BaC₂ [C2/c, No. 15] / HSE06 / volumetric mass density: 3.823 g/cm^3 / mean nearest-neighbor separation: 1.823 Å / unit cell dimension a: 7.743 Å / unit cell dimension b: 4.615 Å / c-axis lattice parameter: 8.494 Å / lattice parameter β (conventional cell): 112.5 degrees [experimental value: BaC2 (tetragonal, I4/mmm): density 3.895 g/cm³ (X-ray)]
LuZr4 [I4/m] / PBEsol / lowest optical phonon frequency at Γ (imaginary shown as negative): 93.86 cm^-1 / basal-plane resistivity due to electron-phonon scattering at room temperature: 56.09 μΩ cm / phonon-induced electrical resistivity in the c direction at room temperature: 57.89 μΩ cm / dimensionless electron–phonon coupling λel-ph: 1.155 / mean free path of electrons at room temperature: 1.661 nm
ordered In₀.₃₇₅Ga₀.₆₂₅P [R3m, No. 160] / r2SCAN / unit cell dimension a: 3.973 Å / c-axis lattice parameter: 78.24 Å / volumetric mass density: 4.383 g/cm^3 / mean nearest-neighbor separation: 2.392 Å
CdAsP [I2₁2₁2₁, No. 24] / PET-MAD-S 1.6 (machine-learned potential) / mean phonon thermal conductivity κph at a temperature of 300 K: 3.754 W/m·K / isotropic average of the lattice thermal conductivity tensor at room temperature in the absence of isotopic disorder: 3.791 W/m·K
InB₃N₃As [P3m1, No. 156] / HSE06 (remark: doubtful: it relaxed to a cell whose proportions differ from the given one's by over 8%; without LO-TO splitting) / highest-frequency Γ mode without LO–TO splitting: 1565 cm^-1
Ag2YInI6 [R3] / PBEsol / Debye temperature derived from elastic moduli: 106.5 K
CaZnAsH [R-3m] / N12 / hole effective mass mh* harmonically averaged over directions: 0.284 m_e
NbPt₂S₂Se₄ [P3m1, No. 156] / PBEsol+DMFT / largest lasting magnetic moment of any d shell in the paramagnetic regime: 0.253 μB / largest instantaneous d-electron local moment: 1.703 μB / mass enhancement m*/m: 1.176
MgCd5S2Te4 [P3m1] / B1WC / calculated direct band gap: 1.056 eV
BaSbO₃ [P-1, No. 2] / PBEsol / largest normal-mode wavenumber at the simulation cell's Brillouin-zone center: 567.5 cm^-1
3C-SiC / PBE0-1/3 / calculated E_gap: 3.52 eV [experimental value: band gap 2.42 eV (2 K)]
In2S [Cmcm], -1.5% biaxial strain in the (001) plane / HSE06 / calculated E_gap: 0.00 eV
Rh₂FeAl [P4/mmm, No. 123] / r2SCAN / volumetric mass density: 9.010 g/cm^3 / mean nearest-neighbor separation: 2.585 Å / unit cell dimension a: 4.225 Å / c-axis lattice parameter: 2.980 Å / mean distance between the iron site and the 8 closest atoms: 2.585 Å
Ca4PAsI2 [P2/m] / PBEsol (remark: doubtful) / electron band mass: 0.44 m_e
TiMo [Fd-3m, No. 227] / r²SCAN-L / DOS within ~0.2 eV of EF: 1.641 states/eV per atom / average vF: 3.684 10⁵ m/s
Ba₅Nb₄O₁₅ [P-3m1, No. 164] / PBEsol / calculated direct band gap: 2.790 eV [experimental value: smallest direct gap 3.9 eV (powder, diffuse reflectance)]